How well do first-principles methods describe Rh2VSn (I4/mmm)?

Volume: calculated: OFR2 14.9 Å³/atom; r²SCAN 15.23 Å³/atom; LDA 14.44 Å³/atom; PBEsol 14.8 Å³/atom; PBE 15.4 Å³/atom; PET-OMat (a learned potential that was trained on PBE), at its own relaxed structure and not DFT's 15.43 Å³/atom; LAK 16.04 Å³/atom; PBE0 15.23 Å³/atom; HSE06 15.23 Å³/atom; r²SCANh 15.2 Å³/atom; PET-OMATPES (a learned potential that was trained on r²SCAN), at its own relaxed structure and not DFT's 15.24 Å³/atom; revPBE 15.65 Å³/atom; B3LYP 15.9 Å³/atom; vdW-DF-cx 14.88 Å³/atom | expt.: 15.04 Å³/atom (diffraction)
Lattice constant c: calculated: BEEF-vdW 7.387 Å; r²SCAN+D4 7.167 Å; BLYP 7.488 Å; HSE06 6.945 Å; LAK 7.147 Å; HSE06+D3 6.859 Å; RPBE 7.42 Å; vdW-DF3-opt2 7.365 Å; PBE 7.394 Å; r²SCAN 7.193 Å; r²SCAN0 6.885 Å; LDA 7.303 Å; PBE0 6.933 Å; vdW-DF2 7.539 Å | expt.: 7.291 Å (tetragonally distorted Heusler)
Lattice constant a: calculated: RPBE 4.12 Å; PBE0 4.192 Å; optB86b-vdW 4.047 Å; r²SCANh 4.174 Å; r²SCAN+D3 4.092 Å; r²SCAN 4.113 Å; r²SCAN+rVV10 4.098 Å; PBE 4.081 Å; LDA 3.977 Å; HSE06 4.188 Å; PBEsol 4.019 Å; vdW-DF3-opt2 4.045 Å; revPBE+D3 4.008 Å; revPBE 4.11 Å | expt.: 4.062 Å (tetragonally distorted Heusler); 4.062 Å (diffraction)